rev-vdW-DF2 run on 1T-Cl2Fe, free-standing 2D crystal, 1 layer finished: work function = 5.69 eV
DFT (LDA) run on CoAl2 (P2/m), (001) surface, 12.7 Å film finished: work function = 4.61 eV
DFT-PBEsol run on Pd(111), 6.8 Å film finished: work function = 5.38 eV; vs lab value: work function 5.67 eV ((111) face, from a review of measurements)
DFT-PBE run on GeSb2SeTe3, Sn substituting for Sb (Sn_Sb) (site 2 of 2) in a sheet, under +1% of biaxial strain in its plane, 1 in 8 (remark: doubtful) finished: work function = 4.64 eV